Relaxed structures from a DFT study of Mg on Ti's site in BaTiO3 (R3m)

They can include metastable forms and reference structures, such as a clean host or a free molecule. Learned potentials proposed many of the starting structures, and made any amorphous part.

A periodic cell (Ba12MgO36Ti11, charge -2), relaxed in r2SCAN with forces of up to 0.16 eV/Å left:
60
Lattice="-5.6797 6.5584 -4.6628 2.8399 8.198 4.6628 5.6797 6.5584 -4.6628" pbc="T T T"
Ba -0.001 13.128 -9.284
Ba 0.004 9.857 -6.962
O 1.502 12.25 -7.002
O -2.845 9.799 -6.92
O 2.856 9.805 -6.915
O 1.454 17.247 -6.919
Mg 0.002 13.12 -5.781
Ba -2.833 11.473 -4.659
O -2.827 6.538 -4.598
O 2.829 6.536 -4.594
Ba -0.001 6.554 -4.636
O -1.407 9.014 -4.568
O 1.416 9.013 -4.572
O 4.266 9.05 -4.597
Ba 2.827 11.489 -4.634
O 1.476 13.986 -4.552
O 4.239 13.971 -4.574
O 2.839 16.403 -4.572
O 1.396 18.852 -4.601
O 0.004 11.399 -4.54
Ti 2.829 14.754 -3.564
Ti -2.909 4.957 -3.502
Ti 2.91 4.962 -3.502
Ti 0.019 9.834 -3.535
Ti 5.662 9.766 -3.49
Ba 0.009 3.277 -2.317
O -1.388 5.747 -2.255
O 4.183 5.686 -2.341
O 1.391 5.75 -2.261
Ba -2.845 8.184 -2.311
Ba 2.851 8.194 -2.294
O 5.679 8.295 -2.338
O 4.243 10.685 -2.273
Ba 0.016 13.111 -2.316
O 2.845 13.119 -2.251
Ba 5.675 13.112 -2.313
O 0.005 8.177 -2.233
O -1.45 10.665 -2.242
O 1.442 10.652 -2.246
O -2.834 13.1 -2.225
O -1.399 15.583 -2.223
O 1.406 15.606 -2.24
O 4.282 15.6 -2.238
Ti 0.001 6.507 -1.197
Ti -2.841 11.476 -1.214
Ti 2.841 11.533 -1.161
Ti 0 16.397 -1.218
Ti 5.679 16.391 -1.231
O -0.004 4.969 0.046
Ba 0.005 9.842 0.009
Ba 5.667 9.836 0.009
O 1.438 12.283 0.05
O 4.245 12.277 0.05
O 1.412 2.493 0.067
O 1.441 7.396 0.101
O 4.206 7.406 0.124
O 2.839 9.81 0.098
O -1.393 12.3 0.062
Ti 2.851 8.186 1.102
O 1.397 9.026 2.437

A periodic cell (Ba12MgO36Ti11), relaxed in r2SCAN with forces of up to 0.19 eV/Å left:
60
Lattice="-5.6797 6.5584 -4.6628 2.8399 8.198 4.6628 5.6797 6.5584 -4.6628" pbc="T T T"
Ba -0.033 9.87 -6.953
O 1.523 12.221 -6.99
O -2.851 9.798 -6.94
O 2.885 9.793 -6.915
O 1.463 17.241 -6.918
Mg 0.131 13.205 -6.005
Ti 2.706 8.29 -5.779
O -2.791 6.543 -4.567
O 2.801 6.542 -4.618
Ba -0.017 6.565 -4.635
Ba 5.681 6.572 -4.644
O 4.259 9.029 -4.612
O -1.363 9.108 -4.585
O 1.414 9.091 -4.633
Ba 2.799 11.517 -4.611
O 1.561 14.035 -4.61
O 4.301 13.985 -4.588
Ba -0.002 16.376 -4.638
O 2.876 16.434 -4.552
O 1.395 18.829 -4.626
O -0.43 12.078 -4.516
O -1.191 13.45 -4.548
Ti 2.842 14.79 -3.572
Ti -2.909 4.945 -3.496
Ti 2.907 4.999 -3.482
Ti 5.612 9.757 -3.496
Ti -0.068 9.72 -3.27
O 4.214 5.706 -2.44
O 5.675 8.308 -2.356
O 1.364 10.649 -2.363
O 1.392 5.749 -2.276
Ba -2.858 8.19 -2.327
O 0.016 8.209 -2.275
Ba 2.852 8.181 -2.258
O 4.242 10.666 -2.319
O 2.859 13.098 -2.254
Ba 5.66 13.117 -2.294
O -1.368 15.537 -2.259
O -1.366 5.755 -2.249
O -1.422 10.609 -2.225
O -2.813 13.086 -2.217
Ba 0.051 13.139 -2.211
O 1.428 15.613 -2.239
O 4.309 15.616 -2.235
Ti -2.9 11.487 -1.184
Ti 2.888 11.568 -1.15
Ti -0.008 16.409 -1.228
Ti -0.025 6.435 -1.127
O 1.399 2.462 0.037
Ba 2.751 4.862 0.022
O -0.042 4.952 0.027
O 1.479 12.221 0.041
O 4.223 12.235 0.003
O 1.493 7.343 0.092
O 2.947 9.643 0.063
Ba 0.012 9.855 0.076
O -1.37 12.308 0.077
Ti 2.701 8.207 1.277
Ba 2.846 11.457 2.338
O 1.469 8.978 2.371

A periodic cell (Ba12MgO36Ti11, charge +2), relaxed in r2SCAN with forces of up to 0.42 eV/Å left:
60
Lattice="-5.6797 6.5584 -4.6628 2.8399 8.198 4.6628 5.6797 6.5584 -4.6628" pbc="T T T"
O 2.849 9.868 -6.964
O -2.857 9.803 -6.94
Ti -2.796 8.239 -5.848
O 0.858 11.745 -5.81
Mg -0.178 13.382 -5.763
Ba 0.036 6.571 -4.664
Ba 5.678 6.566 -4.657
O -0.035 11.466 -4.715
O 2.818 6.567 -4.627
O -1.456 9.006 -4.634
O 1.398 9.05 -4.614
O 4.297 9.055 -4.615
O 1.467 14.039 -4.582
O 4.247 13.969 -4.611
Ba 0.035 16.435 -4.641
O 2.881 16.415 -4.629
O -2.897 6.522 -4.525
Ba 2.998 11.45 -4.544
Ti 2.862 14.699 -3.575
Ti 2.945 4.991 -3.513
Ti 5.729 9.733 -3.515
Ti 0.119 9.724 -3.411
O 4.15 5.746 -2.358
O 5.732 8.274 -2.386
Ba 2.791 17.927 -2.392
Ba 0.056 3.273 -2.308
O -1.522 5.74 -2.286
O 1.344 5.767 -2.297
Ba -2.818 8.206 -2.3
O -0.018 8.218 -2.322
Ba 2.86 8.205 -2.31
O 1.39 10.639 -2.34
O -4.204 10.698 -2.28
O -1.415 10.723 -2.326
O 4.27 10.668 -2.256
Ba 0.026 13.138 -2.338
O 2.863 13.111 -2.285
Ba 5.725 13.132 -2.312
O -1.438 15.583 -2.258
O 1.38 15.58 -2.251
O 4.301 15.615 -2.265
O -2.838 13.127 -2.243
Ti -2.818 11.48 -1.258
Ti 2.991 11.5 -1.17
Ti 5.68 16.399 -1.232
Ti 0.084 6.501 -1.126
O 1.42 2.504 0.039
Ba 2.846 4.938 0.002
O 0.028 4.98 0.008
O 1.384 7.4 0.028
Ba 0.01 9.824 0.002
O 1.433 12.299 0.002
O 4.217 12.281 0.009
O 7.061 12.321 0.049
O 4.153 7.463 0.127
O 2.813 9.853 0.061
O -1.4 12.369 0.132
Ti 0.19 13.012 1.062
Ti 2.883 8.264 1.16
O 1.39 9.055 2.415

A periodic cell (Ba12MgO36Ti11, charge +1, atomic moments summing to 0.9 μB), relaxed in r2SCAN with forces of up to 0.19 eV/Å left:
60
Lattice="-5.6797 6.5584 -4.6628 2.8399 8.198 4.6628 5.6797 6.5584 -4.6628" pbc="T T T"
O 0.068 14.83 -7.03
O -2.857 9.809 -6.939
O 2.837 9.856 -6.949
Ti -2.779 8.259 -5.844
O 0.83 11.762 -5.828
Mg -0.194 13.411 -5.755
O 0.03 11.517 -4.732
O 2.822 6.565 -4.614
O -1.428 9.047 -4.638
O 1.395 9.047 -4.608
O 4.313 9.05 -4.598
Ba 3.019 11.42 -4.559
O 1.458 13.992 -4.579
O 4.24 13.954 -4.617
O 2.867 16.387 -4.633
Ba 0.037 16.451 -4.641
O -2.89 6.535 -4.535
Ti 2.844 14.693 -3.593
Ti 2.956 5.003 -3.504
Ti 5.736 9.727 -3.513
Ti 0.099 9.685 -3.397
O 1.373 10.65 -2.36
Ba 2.811 17.896 -2.411
Ba 0.039 3.292 -2.308
O -1.531 5.734 -2.278
O 4.18 5.746 -2.347
O 1.355 5.762 -2.293
Ba -2.799 8.21 -2.321
O -0.008 8.205 -2.314
Ba 2.856 8.208 -2.316
O -4.206 10.704 -2.281
O -1.407 10.723 -2.329
O 4.267 10.667 -2.262
O 2.849 13.099 -2.285
Ba 5.712 13.146 -2.318
Ba 0.009 13.151 -2.305
O 1.372 15.579 -2.252
O 4.298 15.601 -2.256
O -2.85 13.124 -2.247
Ti -2.821 11.487 -1.253
Ti 2.991 11.508 -1.173
Ti 5.673 16.402 -1.24
Ti 0.096 6.49 -1.097
O 1.428 2.504 0.043
Ba 2.844 4.94 0.006
O 0.036 4.965 0.021
O 1.371 7.393 0.015
Ba 0.002 9.823 0.008
O 2.802 9.856 0.049
O 1.428 12.295 0.004
O 4.218 12.276 0.006
O 7.064 12.32 0.046
Ba -2.83 14.762 -0.012
Ba 2.87 14.757 -0.004
O 4.145 7.466 0.13
O -1.403 12.355 0.139
Ti 0.178 13.028 1.057
Ti 2.89 8.288 1.177
O 4.226 9.041 2.386
O 1.386 9.057 2.411

A periodic cell (Ba12MgO36Ti11), relaxed in r2SCAN with forces of up to 0.25 eV/Å left:
60
Lattice="-5.6797 6.5584 -4.6628 2.8399 8.198 4.6628 5.6797 6.5584 -4.6628" pbc="T T T"
Ba 0.004 9.847 -6.967
O 1.441 12.36 -6.993
O -2.822 9.807 -6.884
O 2.832 9.838 -6.929
Mg -0.034 13.042 -5.68
Ba 0.017 6.564 -4.66
O 4.335 9.063 -4.697
Ba -2.788 11.498 -4.679
O -2.805 6.542 -4.586
O 2.827 6.53 -4.606
O -4.218 8.98 -4.579
O -1.389 9.015 -4.556
O 1.422 9.012 -4.58
Ba 2.787 11.488 -4.638
O 1.467 13.993 -4.573
O 4.245 13.956 -4.593
O 2.853 16.39 -4.573
O 1.4 18.861 -4.595
O 0.012 11.394 -4.535
Ba 0.042 16.423 -4.509
Ti 5.754 9.876 -3.785
Ti 2.845 14.746 -3.584
Ti -2.987 5.016 -3.458
Ti 2.932 4.976 -3.506
Ti 0.019 9.834 -3.548
O 4.201 5.739 -2.354
O 1.363 5.733 -2.266
Ba -2.834 8.226 -2.301
Ba 2.761 8.15 -2.32
O -4.147 10.716 -2.319
O 2.917 12.992 -2.285
Ba -0.001 13.115 -2.307
Ba 5.685 13.121 -2.299
O 4.283 15.591 -2.253
O -1.406 5.745 -2.244
O -0.027 8.166 -2.242
O 5.327 8.761 -2.189
O 4.575 10.097 -2.196
O 1.507 10.616 -2.247
O -1.403 10.684 -2.229
O -2.828 13.13 -2.222
O -1.376 15.596 -2.221
O 1.439 15.569 -2.224
Ti -2.841 11.475 -1.252
Ti 5.668 16.405 -1.26
Ti -0.024 6.562 -1.248
Ti 0.035 16.367 -1.215
Ti 2.704 11.55 -1.023
Ba -0.029 9.839 0.02
O 4.251 12.227 -0.002
O 1.442 12.296 0.036
Ba 8.5 14.758 -0.018
O -0.019 4.962 0.068
O 1.433 7.385 0.08
O 4.2 7.398 0.131
O 2.825 9.828 0.093
O -1.385 12.341 0.092
Ti 2.837 8.177 1.083
Ba 2.864 11.473 2.291
O 1.376 9.029 2.409

A periodic cell (Ba26MgO78Ti25), relaxed in r2SCAN:
130
Lattice="-2.8399 11.4772 -4.6628 -8.5196 -1.6396 -9.3255 -5.6797 6.5584 9.3255" pbc="T T T"
O -9.867 8.953 -11.651
O -9.951 4.138 -11.53
Mg -11.25 9.944 -10.667
Ba -8.561 8.222 -9.283
O -9.825 10.75 -9.251
O -8.57 3.356 -9.225
O -10.054 5.892 -9.214
O -11.824 8.834 -9.164
O -12.581 10.191 -9.2
O -7.093 10.685 -9.207
O -14.144 13.03 -9.246
Ti -8.543 1.587 -8.189
Ti -8.547 11.504 -8.212
Ti -11.391 6.387 -7.964
O -8.554 0.15 -6.993
Ba -8.532 4.922 -6.958
Ba -5.716 9.863 -6.959
O -10.004 2.519 -6.872
O -7.093 2.513 -6.884
O -11.393 4.923 -6.886
O -5.705 4.914 -6.869
O -10.036 7.413 -6.936
O -7.162 7.381 -6.899
O -8.539 9.818 -6.893
Ba -11.34 9.871 -6.856
O -12.779 12.271 -6.923
O -9.965 12.321 -6.878
Ti -5.717 3.267 -5.871
Ti -11.426 13.145 -5.85
Ti -11.368 3.12 -5.77
Ti -8.474 8.256 -5.83
Ba -8.51 1.608 -4.615
O -5.676 1.671 -4.55
O -8.568 6.502 -4.558
Ba -11.372 6.562 -4.584
Ba -5.73 6.56 -4.62
O -7.183 8.975 -4.616
O -4.302 8.988 -4.611
O -5.739 11.441 -4.586
Ba -14.229 11.489 -4.565
Ba -8.544 11.493 -4.636
O -15.618 13.92 -4.584
O -12.772 13.901 -4.605
O -9.955 4.091 -4.534
O -7.154 4.104 -4.546
O -4.256 4.148 -4.535
O -12.787 9.038 -4.519
O -9.992 9.027 -4.531
O -11.375 11.448 -4.521
O -9.922 13.957 -4.537
Ti -8.558 4.906 -3.551
Ti -2.872 4.93 -3.534
Ti -11.389 9.834 -3.528
Ti -14.299 14.763 -3.494
Ti -5.674 9.94 -3.442
O -4.338 10.619 -2.42
Ba -11.391 3.284 -2.257
Ba -5.706 3.285 -2.295
Ba -14.225 8.206 -2.28
Ba -8.547 8.191 -2.31
Ba -11.405 13.128 -2.303
Ba -5.691 13.086 -2.288
O -4.242 0.87 -2.205
O -8.546 3.246 -2.223
O -2.868 3.277 -2.214
O -7.099 5.744 -2.2
O -12.777 5.755 -2.21
O -9.979 5.751 -2.216
O -4.3 5.77 -2.194
O -11.37 8.174 -2.21
O -5.724 8.159 -2.233
Ba -2.877 8.222 -2.245
O -12.825 10.668 -2.203
O -9.938 10.677 -2.194
O -7.153 10.653 -2.245
O -14.2 13.094 -2.227
O -8.533 13.082 -2.189
O -12.748 15.591 -2.223
Ti -2.862 1.659 -1.218
Ti -11.383 6.548 -1.21
Ti -5.709 6.568 -1.214
Ti -14.223 11.445 -1.188
Ti -8.58 11.483 -1.203
Ba -0.02 0.02 0.024
Ba -8.556 4.904 0.038
Ba -2.863 4.916 0.042
Ba -11.404 9.84 0.04
Ba -5.787 9.793 0.044
O -1.434 2.505 0.091
O -11.366 4.892 0.087
O -5.689 4.901 0.142
O -12.822 7.426 0.083
O -9.948 7.388 0.123
O -7.168 7.378 0.125
O -4.272 7.472 0.139
O -8.563 9.809 0.126
O -12.776 12.333 0.12
O -9.972 12.307 0.116
O -7.04 12.297 0.13
O -11.39 14.738 0.13
Ba -8.578 14.751 0.056
O -4.291 2.477 0.153
Ti -5.709 3.287 1.126
Ti -8.569 8.182 1.119
Ti -11.402 13.115 1.124
Ti -5.856 13.099 1.358
Ba -5.737 6.534 2.377
Ba -11.374 6.563 2.353
O -9.986 9.033 2.45
Ba -8.598 11.459 2.389
O -9.924 13.946 2.449
O -7.096 13.904 2.401
O -7.131 4.107 2.468
O -4.248 4.105 2.493
O -8.543 6.541 2.453
O -7.099 9.046 2.472
O -4.323 9.025 2.492
O -5.713 11.479 2.469
O -8.534 16.361 2.46
Ti -8.569 4.918 3.459
Ti -5.715 9.808 3.485
Ti -8.674 14.82 3.56
Ba -8.553 8.203 4.7
O -4.291 5.736 4.802
O -7.076 5.76 4.794
O -5.7 8.182 4.788
O -7.145 10.681 4.796
O -8.541 13.117 4.79
Ti -5.7 6.554 5.783
O -7.134 7.4 7.121

A periodic cell (Ba26MgO78Ti25), relaxed in r2SCAN with forces of up to 0.15 eV/Å left:
130
Lattice="-2.8399 11.4772 -4.6628 -8.5196 -1.6396 -9.3255 -5.6797 6.5584 9.3255" pbc="T T T"
O -9.908 9.082 -11.665
O -9.931 4.138 -11.556
Mg -11.403 9.754 -10.345
Ba -8.539 8.229 -9.297
O -8.54 3.325 -9.247
O -9.959 5.748 -9.226
O -11.373 8.112 -9.181
O -12.856 10.683 -9.183
O -9.909 10.723 -9.236
O -7.115 10.681 -9.223
O -14.216 13.114 -9.198
Ti -8.462 1.678 -8.45
Ti -11.325 6.568 -8.196
Ti -8.573 11.5 -8.219
O -7.01 2.526 -6.961
Ba -8.516 4.941 -6.956
Ba -11.355 9.844 -6.955
Ba -5.714 9.842 -6.96
O -11.27 4.744 -6.876
O -5.67 4.931 -6.892
O -12.813 7.362 -6.864
O -9.952 7.358 -6.886
O -7.144 7.378 -6.905
O -8.538 9.807 -6.909
O -12.764 12.313 -6.875
O -9.928 12.304 -6.883
O -8.846 0.529 -6.847
O -9.619 1.843 -6.841
Ti -5.697 3.289 -5.918
Ti -8.479 8.239 -5.858
Ti -11.434 13.153 -5.82
Ti -11.553 3.33 -5.654
Ba -8.538 11.474 -4.652
O -5.679 1.643 -4.573
O -9.915 4.053 -4.568
O -7.126 4.121 -4.566
O -4.239 4.146 -4.55
O -8.539 6.51 -4.557
Ba -11.365 6.575 -4.649
Ba -5.69 6.581 -4.643
O -12.769 9.043 -4.566
O -9.988 9.029 -4.559
O -7.154 8.995 -4.61
O -4.306 9.033 -4.574
Ba -14.214 11.509 -4.644
O -11.358 11.451 -4.553
O -5.701 11.462 -4.591
Ba -2.869 11.469 -4.638
O -12.739 13.921 -4.592
O -15.6 13.967 -4.565
Ba -8.487 1.663 -4.48
O -9.891 13.954 -4.535
Ti -8.519 4.926 -3.556
Ti -2.861 4.944 -3.572
Ti -11.366 9.847 -3.562
Ti -5.603 9.903 -3.509
Ti -14.317 14.844 -3.488
Ba -14.215 8.23 -2.393
Ba -5.709 3.295 -2.311
O -9.964 5.744 -2.253
Ba -8.514 8.201 -2.329
Ba -2.858 8.235 -2.301
O -4.346 10.653 -2.324
Ba -11.387 13.132 -2.313
Ba -5.78 13.062 -2.3
O -4.223 0.855 -2.228
Ba -11.382 3.277 -2.249
O -8.517 3.261 -2.211
O -2.856 3.264 -2.236
O -12.76 5.749 -2.238
O -7.084 5.748 -2.219
O -4.284 5.76 -2.206
O -11.367 8.172 -2.234
O -5.695 8.165 -2.223
O -12.825 10.685 -2.229
O -9.941 10.671 -2.228
O -7.17 10.658 -2.235
O -14.215 13.127 -2.232
O -8.544 13.088 -2.224
O -12.746 15.602 -2.23
Ti -11.358 6.545 -1.261
Ti -14.225 11.519 -1.251
Ti -2.934 1.703 -1.193
Ti -5.678 6.583 -1.218
Ti -8.544 11.472 -1.229
O -1.35 2.493 -0.03
Ba -8.538 4.92 0.023
Ba -2.882 4.948 0.025
Ba -5.687 9.831 0.019
Ba -11.332 9.866 -0.006
Ba -8.575 14.74 0.042
O -4.248 2.471 0.088
O -11.334 4.903 0.07
O -5.682 4.879 0.132
O -12.749 7.343 0.078
O -9.912 7.397 0.098
O -7.127 7.392 0.113
O -4.254 7.365 0.13
O -8.525 9.819 0.1
O -12.77 12.326 0.098
O -9.983 12.312 0.102
O -7.103 12.318 0.106
O -11.377 14.744 0.106
Ti -5.721 3.299 1.137
Ti -8.536 8.204 1.097
Ti -11.389 13.114 1.105
Ti -5.683 13.101 1.104
Ba -8.529 11.487 2.345
O -7.107 4.116 2.442
O -8.535 6.54 2.441
Ba -11.358 6.583 2.366
Ba -5.71 6.574 2.359
O -7.078 9.038 2.438
O -9.941 9.051 2.432
O -5.689 11.454 2.442
O -9.927 13.97 2.43
O -8.53 16.4 2.443
O -4.186 4.07 2.459
O -7.15 13.963 2.452
Ti -5.687 9.843 3.424
Ti -8.541 14.758 3.431
Ti -8.554 4.928 3.451
O -4.268 5.736 4.74
Ba -8.562 8.223 4.674
O -7.077 5.757 4.774
O -5.693 8.17 4.777
O -7.136 10.688 4.768
O -8.534 13.125 4.775
Ti -5.833 6.631 5.866
O -7.102 7.375 7.056

A periodic cell (Ba26MgO78Ti25, charge -2), relaxed in r2SCAN with forces of up to 0.11 eV/Å left:
130
Lattice="-2.8399 11.4772 -4.6628 -8.5196 -1.6396 -9.3255 -5.6797 6.5584 9.3255" pbc="T T T"
Ba -11.353 9.843 -13.93
O -9.928 4.121 -11.555
O -9.859 8.976 -11.642
Mg -11.363 9.842 -10.44
O -8.516 3.331 -9.257
Ba -8.53 8.204 -9.3
O -9.965 5.753 -9.214
O -11.369 8.132 -9.188
O -12.851 10.694 -9.187
O -9.876 10.702 -9.195
O -7.105 10.68 -9.208
O -14.212 13.103 -9.201
Ti -8.516 1.551 -8.152
Ti -11.332 6.585 -8.198
Ti -8.548 11.492 -8.2
O -8.518 0.104 -6.977
Ba -8.52 4.926 -6.976
Ba -11.346 9.842 -6.972
Ba -5.686 9.852 -6.96
O -9.966 2.497 -6.881
O -7.067 2.504 -6.888
O -11.37 4.882 -6.853
O -5.674 4.908 -6.873
O -12.819 7.394 -6.864
O -9.934 7.377 -6.883
O -7.123 7.385 -6.894
O -8.521 9.813 -6.89
O -12.761 12.303 -6.888
O -9.94 12.305 -6.882
Ti -11.352 3.28 -5.874
Ti -5.681 3.284 -5.879
Ti -8.464 8.234 -5.851
Ti -11.416 13.145 -5.847
Ba -8.515 1.627 -4.632
O -5.668 1.64 -4.552
Ba -11.346 6.566 -4.643
Ba -5.686 6.57 -4.63
O -9.979 9.024 -4.55
O -7.15 8.991 -4.597
O -4.303 9.017 -4.57
O -11.352 11.432 -4.551
Ba -14.201 11.495 -4.621
Ba -8.523 11.475 -4.643
O -5.704 11.457 -4.568
O -15.592 13.937 -4.573
O -12.726 13.911 -4.602
O -9.915 4.102 -4.537
O -7.121 4.109 -4.547
O -4.238 4.123 -4.541
O -8.526 6.509 -4.544
O -12.767 9.029 -4.547
O -9.893 13.951 -4.537
Ti -8.516 4.916 -3.545
Ti -2.839 4.925 -3.548
Ti -11.362 9.836 -3.549
Ti -5.599 9.891 -3.493
Ti -14.287 14.778 -3.466
Ba -11.36 3.283 -2.282
Ba -5.691 3.276 -2.298
Ba -14.196 8.202 -2.29
Ba -8.518 8.2 -2.317
Ba -2.835 8.216 -2.287
O -4.35 10.611 -2.315
Ba -11.376 13.12 -2.311
Ba -5.66 13.11 -2.293
O -4.222 0.856 -2.208
O -8.51 3.25 -2.227
O -2.845 3.269 -2.216
O -7.076 5.742 -2.202
O -12.755 5.755 -2.206
O -9.956 5.753 -2.219
O -4.285 5.755 -2.207
O -11.352 8.167 -2.216
O -5.704 8.153 -2.218
O -12.795 10.667 -2.23
O -9.93 10.672 -2.211
O -7.154 10.665 -2.221
O -14.18 13.092 -2.237
O -8.52 13.091 -2.209
O -12.727 15.592 -2.221
Ti -2.838 1.651 -1.218
Ti -11.357 6.549 -1.214
Ti -5.667 6.563 -1.208
Ti -14.2 11.419 -1.185
Ti -8.523 11.483 -1.22
Ba -8.528 4.909 0.031
Ba -2.829 4.927 0.037
Ba -11.369 9.84 0.027
Ba -5.666 9.843 0.021
Ba -8.521 14.761 0.028
O -4.273 2.478 0.132
O -1.404 2.5 0.095
O -11.334 4.894 0.093
O -5.677 4.891 0.13
O -12.786 7.413 0.09
O -9.915 7.394 0.126
O -7.126 7.395 0.127
O -4.252 7.382 0.123
O -8.52 9.813 0.124
O -12.749 12.329 0.111
O -9.964 12.315 0.12
O -7.102 12.308 0.117
O -11.356 14.742 0.119
Ti -5.677 3.284 1.119
Ti -8.52 8.2 1.111
Ti -11.361 13.123 1.111
Ti -5.676 13.119 1.111
Ba -11.374 6.548 2.37
Ba -5.672 6.561 2.357
Ba -8.524 11.483 2.36
O -9.923 13.953 2.443
O -7.113 4.122 2.464
O -4.236 4.11 2.463
O -8.514 6.541 2.454
O -9.96 9.04 2.452
O -7.082 9.035 2.459
O -5.691 11.454 2.459
O -7.143 13.953 2.455
O -8.526 16.379 2.457
Ti -5.678 9.846 3.449
Ti -8.523 14.759 3.444
Ti -8.528 4.928 3.455
Ba -8.524 8.201 4.694
O -7.069 5.764 4.793
O -4.287 5.76 4.797
O -5.682 8.177 4.791
O -7.131 10.678 4.786
O -8.53 13.1 4.785
Ti -5.677 6.565 5.779
O -7.117 7.402 7.121

A periodic cell (Ba12MgO36Ti11), relaxed in r2SCAN with forces of up to 0.23 eV/Å left:
60
Lattice="-5.6797 6.5584 -4.6628 2.8399 8.198 4.6628 5.6797 6.5584 -4.6628" pbc="T T T"
O -0.732 12.252 -7.026
O 0.831 12.262 -7.003
O -2.793 9.879 -6.908
O 2.805 9.856 -6.911
Mg 0.002 13.294 -5.546
Ba -0.006 6.577 -4.637
O -1.425 9.011 -4.562
O 1.414 9.008 -4.566
O 4.26 9.058 -4.603
Ba -2.831 11.486 -4.632
Ba 2.807 11.48 -4.647
O 4.248 13.952 -4.568
Ba 0.005 16.394 -4.639
O -2.877 6.519 -4.531
O 2.88 6.51 -4.525
O 1.503 13.981 -4.512
O 2.84 16.375 -4.549
O -0.008 11.416 -4.435
Ti -0.022 9.828 -3.542
Ti 5.69 9.763 -3.5
Ti 2.866 14.749 -3.543
Ba 0.004 3.274 -2.284
Ba -2.863 8.188 -2.303
Ba 2.855 8.176 -2.317
O 5.676 8.392 -2.283
O -4.219 10.712 -2.28
O 4.219 10.716 -2.281
Ba -0.01 13.132 -2.303
Ba 5.691 13.111 -2.349
Ba 2.848 17.946 -2.298
O -1.48 5.743 -2.24
O 1.471 5.748 -2.248
O -0.004 8.144 -2.234
O -1.465 10.63 -2.223
O 1.448 10.628 -2.218
O -2.834 13.11 -2.226
O 2.833 13.094 -2.214
O -1.383 15.639 -2.244
O 1.385 15.589 -2.202
O 4.301 15.564 -2.206
Ti 2.833 11.441 -1.273
Ti -0.008 6.505 -1.199
Ti -2.846 11.479 -1.231
Ti -0.001 16.412 -1.219
Ti 5.676 16.416 -1.207
O -0.005 4.976 0.029
Ba -0.02 9.801 -0.005
O 1.416 2.503 0.062
O 1.43 7.413 0.092
O 4.165 7.433 0.133
O 2.831 9.852 0.092
O -1.382 12.281 0.058
O 1.4 12.305 0.077
O 4.262 12.295 0.076
O 7.052 12.27 0.057
Ti 0.046 13.037 1.025
Ti 5.611 13.027 1.021
Ti 2.808 8.225 1.096
O 1.379 9.065 2.415
Ba 2.842 8.229 4.61

A periodic cell (Ba12MgO36Ti11), relaxed in HSE06:
60
Lattice="-5.6797 6.5584 -4.6628 2.8399 8.198 4.6628 5.6797 6.5584 -4.6628" pbc="T T T"
Ba -0.009 9.852 -6.992
O 1.453 12.358 -6.995
O -2.826 9.78 -6.87
O 2.82 9.822 -6.916
Mg -0.041 13.031 -5.687
Ba 0.018 6.57 -4.672
O 4.34 9.062 -4.702
Ba -2.797 11.492 -4.694
Ba 2.786 11.499 -4.65
O -2.808 6.536 -4.566
O 2.822 6.513 -4.593
O -4.227 8.988 -4.575
O 1.412 9.024 -4.558
O 1.481 13.997 -4.551
O 4.235 13.971 -4.569
O 2.855 16.376 -4.558
O -1.369 9.029 -4.532
O 0.017 11.389 -4.517
Ba 0.046 16.435 -4.521
Ti 5.727 9.863 -3.81
Ti 0.02 9.822 -3.579
Ti 2.852 14.764 -3.615
Ti -3.009 5.038 -3.477
O 4.173 5.718 -2.353
Ba -2.817 8.238 -2.322
Ba 2.761 8.15 -2.338
O -4.125 10.729 -2.301
O 2.922 12.974 -2.255
Ba -0.013 13.124 -2.314
Ba 5.683 13.131 -2.305
O 1.341 5.736 -2.25
O -1.404 5.754 -2.228
O -0.02 8.159 -2.222
O 5.366 8.734 -2.208
O 4.62 10.007 -2.191
O 1.543 10.625 -2.217
O -1.4 10.698 -2.203
O -2.823 13.127 -2.209
O -1.364 15.602 -2.204
O 1.424 15.576 -2.205
O 4.288 15.604 -2.233
Ti -0.029 6.548 -1.283
Ti -2.834 11.489 -1.296
Ti 5.67 16.419 -1.305
Ti 0.02 16.372 -1.248
Ti 2.679 11.581 -1.018
Ba -0.021 9.839 -0.002
O 4.257 12.216 0.016
O 1.44 12.301 0.04
O -0.026 4.957 0.088
O 1.448 7.391 0.098
O 4.188 7.402 0.139
O 2.827 9.816 0.119
O 7.069 12.308 0.076
O -1.376 12.351 0.11
Ti 2.827 8.18 1.05
Ti 5.786 13.179 1.116
Ba 2.854 11.482 2.27
O 1.36 9.033 2.423
Ba 2.812 8.187 4.623

A periodic cell (Ba12MgO36Ti11, charge -2), relaxed in HSE06 with forces of up to 0.11 eV/Å left:
60
Lattice="-5.6797 6.5584 -4.6628 2.8399 8.198 4.6628 5.6797 6.5584 -4.6628" pbc="T T T"
Ba 0.005 13.126 -9.289
Ba -0.002 9.869 -6.985
O 1.518 12.24 -7.002
O -2.846 9.778 -6.897
O 2.849 9.781 -6.897
O 1.471 17.26 -6.899
Mg 0.001 13.114 -5.816
Ba 2.847 11.473 -4.656
O -2.822 6.525 -4.582
Ba 0.003 6.547 -4.645
O 2.828 6.525 -4.579
O 4.279 9.056 -4.583
O -1.393 9.016 -4.541
O 1.401 9.018 -4.546
O 0.006 11.382 -4.52
O 1.487 13.989 -4.532
O 4.223 13.98 -4.545
O 2.843 16.394 -4.547
Ti 0.02 9.82 -3.574
Ti 2.835 14.768 -3.601
Ti 5.66 9.748 -3.534
O 4.165 5.677 -2.339
Ba -2.852 8.186 -2.337
Ba 2.849 8.207 -2.323
O 5.676 8.318 -2.339
Ba 0.009 13.107 -2.322
Ba 5.671 13.101 -2.335
O -1.373 5.757 -2.232
O 1.377 5.756 -2.235
O 0.002 8.16 -2.201
O -1.457 10.671 -2.22
O 1.45 10.67 -2.222
O 4.223 10.704 -2.242
O -2.829 13.091 -2.204
O 2.832 13.105 -2.228
O -1.387 15.586 -2.203
O 1.395 15.609 -2.219
O 4.29 15.609 -2.214
Ti -2.838 11.476 -1.263
Ti 0.001 16.395 -1.263
Ti 5.679 16.391 -1.269
Ti 0.002 6.499 -1.231
Ti 2.84 11.54 -1.199
Ba 2.839 4.908 -0.016
Ba 0.022 9.844 -0.018
Ba 5.664 9.856 -0.024
O 1.399 2.503 0.078
O -0.002 4.959 0.072
O 1.456 7.398 0.126
O 4.197 7.411 0.137
O 2.842 9.791 0.124
O -1.381 12.3 0.079
O 1.43 12.292 0.073
O 4.251 12.286 0.074
O 7.066 12.302 0.074
Ti 2.846 8.186 1.07
Ti -0.085 13.162 1.119
Ti 5.767 13.169 1.115
Ba 2.842 11.485 2.318
O 1.388 9.028 2.465
